{"compound": "In4AsTe3", "space_group": "I4/mmm, tetragonal", "method": "r2SCAN+rVV10", "equilibrium crystal shape (ECS) elongation": 1.08, "particle flatness (Wulff model)": 1, "largest {hkl} Wulff area fraction [%]": 49, "area-weighted mean surface energy from the Wulff construction [J/m^2]": 0.43, "5 nm particle formation energy [eV atom⁻¹]": -0.230, "equilibrium morphology sphericity": 0.91}
{"compound": "Au3Pt2", "space_group": "R-3m, rhombohedral", "method": "DFT (r2SCAN)", "mean formation energy of a set of vacancies [eV]": 0.50}
{"compound": "Ag4Hg3Sn2Se9", "space_group": "Cm", "method": "r2SCAN+rVV10", "crystallographic density Dx [g/cm3]": 6.55, "energy above the convex hull of competing phases [meV/atom]": 29, "cohesive energy [eV atom⁻¹]": 2.81}
{"compound": "In2Mg3Ge3", "space_group": "Pnma, orthorhombic", "method": "DFT-PBEsol", "ΔHf [eV atom⁻¹]": -0.05}
{"compound": "SnPa15N16", "space_group": "Im-3m, cubic", "method": "DFT-PBEsol", "crystallographic density Dx [g/cm3]": 13.31, "energy above the convex hull of competing phases [meV/atom]": 129, "N(EF) [per eV per atom]": 0.59}
{"compound": "SrNb15N20", "space_group": "Cm", "method": "DFT (r2SCAN)", "net magnetic moment μ [μ_B/atom]": 0.00}
{"compound": "Ta2ZrC2", "space_group": "Immm, orthorhombic", "method": "r2SCAN+rVV10", "net magnetic moment μ [μ_B/atom]": 0.00}
{"compound": "Pt8Sm3Ge3", "space_group": "C2/m, monoclinic", "method": "DFT (r2SCAN)", "remark": "4f moments left out", "net magnetic moment μ [μ_B/atom]": 0.00}
{"compound": "VSc15C8", "space_group": "P3m1, trigonal", "system": "dilute V impurity", "method": "DFT (r2SCAN)", "dissolution energy of the dopant [eV]": 0.32, "dopant solution energy at the solubility limit [eV]": 0.58, "dopant relaxation volume [Å^3]": -9.8, "Eb (solute–vacancy) [eV]": -0.25}
{"compound": "HgGa4As4S", "space_group": "R3m", "method": "r2SCAN+rVV10", "crystallographic density Dx [g/cm3]": 5.85, "energy above the convex hull of competing phases [meV/atom]": 17, "cohesive energy [eV atom⁻¹]": 3.23}
{"compound": "Bi4Te5S", "space_group": "R-3m", "method": "DFT (r2SCAN)", "shear modulus of elasticity [GPa]": 14, "Young's modulus [GPa]": 33}
{"compound": "NiLaB3O7", "space_group": "Cmme, orthorhombic", "method": "r2SCAN+U", "crystallographic density Dx [g/cm3]": 5.19, "energy above the convex hull of competing phases [meV/atom]": -26}
{"compound": "Al2Co3B2", "space_group": "Cmmm, orthorhombic", "method": "DFT-PBEsol", "ΔHf [eV atom⁻¹]": -0.45}
{"compound": "M-YTaO4", "space_group": "C2/c", "experiment": "band gap 5.0 eV (transmittance)", "method": "DD-r2SCANH with spin-orbit coupling", "calculated band gap Eg [eV]": 6.67}
{"compound": "Sn3In8Sr3", "space_group": "Cm, monoclinic", "method": "r2SCAN+rVV10", "crystallographic density Dx [g/cm3]": 6.35, "energy above the convex hull of competing phases [meV/atom]": 30, "cohesive energy [eV atom⁻¹]": 3.07, "N(EF) [per eV per atom]": 0.40}
{"compound": "higher manganese silicide Mn4Si7", "system": "non-spin-polarized", "experiment": "Mn4Si7 (P-4c2): volume 12.16 Å³/atom (diffraction)", "method": "DFT (r2SCAN)", "cell volume per atom [Å3/atom]": 11.6}